DFT results

compound; space group; system; measured; functional; remark; result
ScBiAl₂O₆; No. 146; +0.8% strain applied along the [0001] axis; -; DFT-PBE; without LO-TO splitting; top zone-centre optical mode 689 cm⁻¹
TiNbSi4; F222; -0.8% uniaxial strain along [100]; -; DFT-PBEsol; -; "length of lattice vector a 4.739 Å; b 8.249 Å; unit-cell edge length c 8.600 Å; ρ_calc 5.001 g/cm³; average distance from each atom to its closest neighbor 2.534 Å; shortest bond length from Si to its first coordination sphere 2.517 Å"
Hf₂CS₂; No. 139; -; -; LDA (VWN); doubtful; density of states N(E) averaged over approximately EF ± 0.2 eV 0.076 states/eV per atom
Ga₂NP; No. 156; -; -; DFT-PBEsol; without LO-TO splitting; top zone-centre optical mode 564 cm⁻¹
t-HfO₂; -; under 12 GPa; HfO2 (P21/c) at ambient pressure: highest zone-centre phonon 773 cm⁻¹ (Raman scattering); DFT (r2SCAN); without LO-TO splitting; top zone-centre optical mode 724 cm⁻¹
TiTaW6; Pmmm; -; -; PET-MAD-S 1.6 (machine-learned potential); -; "G_Hill 97.57 GPa; Young's modulus (Voigt–Reuss–Hill average) 252.9 GPa; polycrystalline Poisson's ratio ν (Hill average) 0.296; longitudinal sound velocity vl (polycrystalline) 4.444 km/s; S-wave velocity of the polycrystalline material 2.393 km/s; Debye temperature from elastic constants 314.2 K"
Al2NP; P4/mmm; -; -; RPBE; -; density of states N(E) averaged over approximately EF ± 0.2 eV 0.136 states/eV per atom
Mo2SSe3; P-3m1; +1.5% biaxial strain in the (0001) plane; -; GFN1-xTB (tight binding); doubtful: it relaxed to a cell whose proportions differ from the given one's by over 8%; mean atomic volume 20.2 Å^3/atom